According to HSE06, tetragonal Rh₈Sn (001) (I4/mmm, #139) (thickness t = 5.8 Å) has a work function of 4.91 eV.
According to HSE06, monoclinic InAuZrTe₃ (010) (P2₁/m, #11) (thickness t = 8.1 Å) has a computed smallest direct gap of 1.189 eV.
At the PBEsol+DMFT level, a nanosheet of tetragonal CoTe (P4/nmm, #129) (2 layers thick) shows a largest lasting moment of a d shell in the paramagnet of 0.258 μB, a largest instantaneous moment of a d shell of 1.451 μB and a mass enhancement of the quasiparticles of 1.399.
At the PBEsol level, tetragonal YSc₄ (I4/m, #87) shows a density of states within about 0.2 eV of the Fermi level of 1.765 states/eV per atom, a shear modulus (Hill average) of 24.42 GPa, a Young's modulus (Hill average) of 63.15 GPa, an elastic constant C11 of 76.97 GPa, an elastic constant C12 of 33.95 GPa and an elastic constant C13 of 41.78 GPa.
According to HSE06, monoclinic CaNi₂F₆ (C2/m, #12) has an onset of strong absorption (10 per μm) of 9.333 eV, a reflectance at 589 nm of 3.135 %, a refractive index at 589 nm of 1.430, an extinction coefficient at 589 nm of 0.000, a refractive index at 193 nm of 1.539 and an extinction coefficient at 193 nm of 0.007.
At the PBEsol+SOC level, MnFe3Co2 (Cmmm) shows a density of states within about 0.2 eV of the Fermi level of 0.783 states/eV per atom, a largest spin moment on one atom of 2.612 μB and a largest orbital moment on one atom, in size of 0.066 μB.
According to PBEsol, Ca4RhAg3 (R-3m) (remark: without LO-TO splitting) has a top optical phonon of 210 cm⁻¹.
According to PBEsol, monoclinic K₂PdZnCdCl₈ (Cm, #8) (remark: doubtful) has a mean electron mass of 2.82 electron masses.
At the r²SCAN+D3(BJ) level, a nanosheet of monoclinic SnZrBr₆ (C2/m, #12) (2 layers thick) shows an ionization potential of 6.42 eV.
According to HISS, a (001)-oriented film of Ni₃Bi₂Te₂ (thickness: approx. 12 Å, indexing: ordered cell, substitution: As for outermost Bi) has a work function of 5.08 eV.
Measurements on undoped LaAlO3 (R-3c) find a band gap of 5.6 eV (single crystal, optical measurement). According to PBEsol, an In-for-Al substitution in orthorhombic LaAlO₃ (Imma, #74) (1-in-12 replacement) has a computed widest gap near the Fermi level of 3.788 eV and a computed gap between filled and empty levels of 3.788 eV.
According to PBEsol, a Pb-for-Ga substitution in tetragonal Ga₂Te₅ (I4/m, #87) (1-in-16 replacement) (remark: doubtful: the moment doesn't fit the electron count, so bands are partly filled on this k-mesh) has a net spin moment of the cell of 0.566 μB and a largest spin moment on one atom of 0.050 μB.
Experimentally, undoped CdGeAs2 (I-42d) has a band gap of 0.57 eV. According to r2SCAN, a Lu-for-Cd substitution in chalcopyrite CdGeAs₂ (1-in-8 replacement) has a computed widest gap near the Fermi level of 0.238 eV and a computed gap between filled and empty levels of 0.000 eV.
According to r²SCAN+rVV10, cubic CrAsSe (P2₁3, #198) has a largest spin moment on one atom of 3.052 μB.
According to r2SCAN, orthorhombic Mg₃IrCu (100) (Cmcm, #63) (thickness t = 8.9 Å) has a work function of 3.74 eV.
At the HSE06 level, a B-for-Si substitution in thortveitite-type In₂Si₂O₇ (1-in-8 replacement) shows a lattice constant a of 6.585 Å, a lattice constant b of 8.641 Å, a lattice constant c of 4.680 Å, a mean distance from the doped site to its 4 nearest neighbours of 1.483 Å and a change in volume per atom of -1.355 %.